rutile-type MnF2: calculated and measured properties

Highest zone-center phonon (calculated without LO-TO splitting). Calculations give 418 cm⁻¹ with RPBE, 443 cm⁻¹ with PBE+U, 363.7 cm⁻¹ with MACE-MPA-0 (machine-learned potential), 427 cm⁻¹ with BLYP, 442 cm⁻¹ with AM05, 456 cm⁻¹ with DFT (PBEsol), 476 cm⁻¹ with r2SCAN meta-GGA, 481 cm⁻¹ with r²SCAN+D4, 475 cm⁻¹ with r²SCAN+U, harmonic, 472 cm⁻¹ with PBE0, 454 cm⁻¹ with optB88-vdW, 471 cm⁻¹ with HSE06 hybrid DFT, 450.1 cm⁻¹ with PET-OMat-S (machine-learned potential) and 468 cm⁻¹ with DFT-LDA. Measurements give 476 cm⁻¹ (rutile, single crystal, 298 K, B2g, highest Raman-active mode; infrared modes not listed, Raman scattering).

Curie-Weiss temperature. Calculations give -138 K with r²SCAN+rVV10 fit to orders, -65 K with r²SCAN+U and -65 K with r²SCAN+U fit to orders. Experiment gives -82 K (body-centred tetragonal), -97 K (fitted from 200 to 300 K, from the magnetic susceptibility) and -80 K.